{"compound": "MoWS₂Se₂", "space_group": "P-6m2", "system": "1/1 SL", "method": "GFN1-xTB (tight binding)", "remark": "doubtful: it relaxed to a cell whose proportions differ from the given one's by over 8%", "elastic constant C33 [GPa]": 90.27, "elastic constant C44 [GPa]": 12.03, "highest zone-center phonon frequency of the computed cell [cm-1]": 398.0, "Poisson's ratio (Voigt–Reuss–Hill average)": 0.251}
{"compound": "Sc₄AlInN₆", "space_group": "Pmmm", "system": "1/1 SL", "method": "PET-OMAD-S (machine-learned potential)", "E_f [eV/atom]": -1.51}
{"compound": "sodium germanate", "space_group": "Cmc2₁", "method": "PBE+D3", "atomic volume [Å³ per atom]": 14.2, "experiment": "volume = 13.78 Å³/atom (diffraction)"}
{"compound": "AlGaSb₂", "space_group": "P3m1", "method": "PBE", "remark": "doubtful: it includes the strain energy of another functional's geometry", "E_f [eV/atom]": -0.14}
{"compound": "PbZnO₂", "space_group": "P4mm", "method": "rev-vdW-DF2", "atomic volume [Å³ per atom]": 16.4}
{"compound": "BiSbSeTe₂", "system": "freestanding sheet, bilayer, 180° twist, Te on top of Se", "method": "PBEsol+D3", "remark": "doubtful", "ionization potential (IP) [eV]": 5.00}
{"compound": "CoPt2Cu3", "space_group": "P3m1", "method": "EAM (force field)", "elastic constant C44 [GPa]": 40.76, "highest zone-center phonon frequency of the computed cell [cm-1]": 270.6, "Poisson's ratio (Voigt–Reuss–Hill average)": 0.366, "longitudinal acoustic velocity (polycrystalline average) [km s⁻¹]": 3.897, "isotropic aggregate V_S [km s⁻¹]": 1.792, "Debye temperature from elastic constants [K]": 259.4}
{"compound": "FeCoB₂", "space_group": "Pmma", "system": "1/1 SL", "method": "PET-OMat-S (machine-learned potential)", "atomic volume [Å³ per atom]": 7.9}